alpha-CuMoO4: calculated and measured properties

Volume. Calculations give 14.35 Å³/atom with r2SCAN+U and 14.43 Å³/atom with r²SCAN. Measurements give 12.68 Å³/atom (diffraction).